Calculated properties

At the WC level, Fe2PtNi (Pmmm) shows a density of states within about 0.2 eV of the Fermi level of 0.626 states/eV per atom, a mean Fermi velocity of 4.120 10⁵ m/s, a spin polarisation near the Fermi level of -37.85 % and a largest spin moment on one atom of 2.647 μB.

At the SCAN level, CuTi (R-3m) shows a density of states within about 0.2 eV of the Fermi level of 1.197 states/eV per atom and a mean Fermi velocity of 3.404 10⁵ m/s.

According to LAK, Ta2VZrSi2 (Amm2) (at 6 GPa) has a density of states within about 0.2 eV of the Fermi level of 0.613 states/eV per atom.

At the DFT-PBE level, NiPdPt2Si4 (Pm) (+2.4% biaxial strain in the (100) plane) shows a density of states within about 0.2 eV of the Fermi level of 0.336 states/eV per atom, an energy relative to the unstrained cell of 14.15 meV/atom and a mean in-plane stress, positive in tension of 6.168 GPa.

According to PW91, Al2CuMn (P4/mmm) has a density of states within about 0.2 eV of the Fermi level of 0.414 states/eV per atom, a mean Fermi velocity of 4.582 10⁵ m/s, a spin polarisation near the Fermi level of -4.40 % and a largest spin moment on one atom of 2.184 μB.

According to DFT-r2SCAN, FeCoPdAu (Pmmm) has a density of states within about 0.2 eV of the Fermi level of 0.573 states/eV per atom, a mean Fermi velocity of 3.904 10⁵ m/s, a spin polarisation near the Fermi level of -64.63 % and a largest spin moment on one atom of 3.283 μB.

At the DFT (LDA) level, SiSn (P-3m1) shows a density of states within about 0.2 eV of the Fermi level of 0.307 states/eV per atom.

According to WC, L10 FeNi (P4/mmm) (+1.5% uniaxial strain along [001]) has a density of states within about 0.2 eV of the Fermi level of 0.658 states/eV per atom, a mean Fermi velocity of 4.554 10⁵ m/s, a spin polarisation near the Fermi level of -37.21 % and a largest spin moment on one atom of 2.605 μB. As measured, unstrained FeNi (alloy, Fm-3m) has an ordered moment of 2.6 μB (for Fe, neutron diffuse scattering).

At the DFT-PBE level, AuCuSnBi (Pmm2) shows a density of states within about 0.2 eV of the Fermi level of 0.412 states/eV per atom.

At the DFT-PBEsol level, Au2Sc (I4/mmm) shows a density of states within about 0.2 eV of the Fermi level of 0.352 states/eV per atom and a mean Fermi velocity of 5.750 10⁵ m/s.

According to BLYP, Na4RuPtSb4 (C2/m) (+1.5% uniaxial strain along [010]) has a density of states within about 0.2 eV of the Fermi level of 0.462 states/eV per atom.

According to DFT-PBEsol, Pd2SrAs2 (P4/nmm) has a density of states within about 0.2 eV of the Fermi level of 0.487 states/eV per atom.

According to DFT-PBEsol, ThSbSe (P4/nmm) has a density of states within about 0.2 eV of the Fermi level of 0.430 states/eV per atom, a shear modulus (Hill average) of 40.25 GPa, a Young's modulus (Hill average) of 104.7 GPa, an elastic constant C11 of 128.6 GPa, an elastic constant C12 of 89.28 GPa and an elastic constant C13 of 49.68 GPa.

At the revPBE level, In4BaSi3 (P4/mmm) shows a density of states within about 0.2 eV of the Fermi level of 0.457 states/eV per atom.

According to GFN1-xTB (tight binding), NbWS4 (P-6m2) (+1% biaxial strain in the (0001) plane) has a density of states within about 0.2 eV of the Fermi level of 0.761 states/eV per atom, an energy relative to the unstrained cell of 2.163 meV/atom and a mean in-plane stress, positive in tension of 1.827 GPa.

According to DFT-PBE, BeGeAs2 (P3m1) has a density of states within about 0.2 eV of the Fermi level of 0.067 states/eV per atom.

According to WC, delta-niobium nitride has a density of states within about 0.2 eV of the Fermi level of 0.461 states/eV per atom and a mean Fermi velocity of 8.427 10⁵ m/s.

At the DFT-PBE level, MoZrSr2O6 (P4/mmm) shows a density of states within about 0.2 eV of the Fermi level of 0.272 states/eV per atom.

According to DFT-PBEsol, antimony arsenide (R3m) (+4.5% shear strain between [11-20] and [0001]) has a density of states within about 0.2 eV of the Fermi level of 0.089 states/eV per atom, an energy relative to the unstrained cell of 7.430 meV/atom and a shear stress of 2.077 GPa.

At the optB88-vdW level, SnGe7 (Amm2) shows a density of states within about 0.2 eV of the Fermi level of 0.059 states/eV per atom.

According to AM05, PbIr3 (Pm-3m) has a density of states within about 0.2 eV of the Fermi level of 1.283 states/eV per atom.

At the DFT-PBEsol level, Ni6Pd (Immm) shows a density of states within about 0.2 eV of the Fermi level of 1.644 states/eV per atom, a spin polarisation near the Fermi level of -79.62 % and a largest spin moment on one atom of 0.667 μB.

According to PBE+D3(BJ), MgAuSn (F-43m) (on the lattice of MgCuSn) has a density of states within about 0.2 eV of the Fermi level of 0.298 states/eV per atom, a mean Fermi velocity of 11.34 10⁵ m/s, a shear modulus (Hill average) of 37.41 GPa, a Young's modulus (Hill average) of 102.5 GPa, an elastic constant C11 of 171.6 GPa and an elastic constant C12 of 111.7 GPa.

At the GFN1-xTB (tight binding) level, a sheet of Nb2SnMoS8 (+1.6% uniaxial strain along a shortest lattice vector) shows a density of states within about 0.2 eV of the Fermi level of 0.601 states/eV per atom, an energy relative to the unstrained cell of 1.247 meV/atom and a uniaxial stress, positive in tension of 0.835 N/m.